formula & space group & case & functional & remark & result & observed \\
\hline
ordered GaAs$_{0.8}$Sb$_{0.2}$ & #44 & (100) face, 8.1 Å slab & PBE & - & ionization potential 4.82 eV & - \\
Rb$_{4}$FeSbCl$_{12}$ & #123 & neutral antimony interstitial, vs. pure elements, 36 atoms/cell & PET-OMat-S (machine-learned potential) & - & ΔE$_{f}$ -1.43 eV & - \\
Fe3Pt & - & (111) film, about 9 Å thick, with Ni for the outermost Fe & PBEsol & - & magnetic moment 1.47 μB/atom & - \\
ordered Mg$_{0.5}$Zn$_{0.5}$O & - & (110)-oriented film, ~8 Å slab cut parallel to {100} of the cubic parent structure, with Sn occupying the outermost Zn sites & LDA & - & ionization potential 4.78 eV & - \\
VCoSi & F-43m & - & PBEsol & - & conduction-band effective mass 0.35 m0 & - \\
K$_{2}$H$_{4}$O$_{2}$BrCl$_{5}$ & #1 & - & PBEsol & - & volume per atom 24.5 A^3/atom & - \\
fcc Y & Fm-3m & - & PET-MAD-S 1.6 (machine-learned potential) & - & polycrystalline longitudinal sound velocity 3.639 km s⁻¹; polycrystalline shear wave velocity 1.987 km s⁻¹; Debye temperature Θ$_{D}$ from the average sound velocity 205.1 K & Y (P63/mmc): Debye temperature = 248 K (calorimetric); Y (α, P63/mmc): longitudinal speed of sound = 4280 m/s, transverse speed of sound = 2420 m/s \\
rutile GeO$_{2}$ & #136 & (100) face, 8.9 Å slab & HSE06 & - & calculated lowest direct band-gap energy E$_{dir}$ 3.701 eV & bulk GeO2 (rutile, P42/mnm): band gap = 4.68 eV (10 K, optical absorption) \\
K$_{3}$Mg$_{2}$CdF$_{9}$ & #164 & - & PET-MAD-S 1.6 (machine-learned potential) & - & polycrystalline shear wave velocity 3.238 km s⁻¹; Debye temperature Θ$_{D}$ from the average sound velocity 447.6 K & - \\
δ-AuSn & P63/mmc & neutral B interstitial, 32-atom cell, Au-rich & r2SCAN+rVV10 & doubtful: it includes the strain energy of another functional's geometry & ΔE$_{f}$ 2.52 eV & - \\
Sc3Al2GaN6 & C2/m & - & r2SCAN0 & - & calculated band-gap energy 3.32 eV & - \\
YInB$_{2}$N$_{4}$ & #8 & (010) face, 5.8 Å slab & HSE06@PBE & - & ionization potential 5.15 eV & - \\